First-principles data

| Formula | Symmetry | observed | Functional | ε(0) |
|---|---|---|---|---|
| orthorhombic GeMgO3 | #33 | GeMgO3 (Pbca): static permittivity = 6.8 (polycrystal, microwave dielectric measurement) | r2SCAN meta-GGA | 33.2 |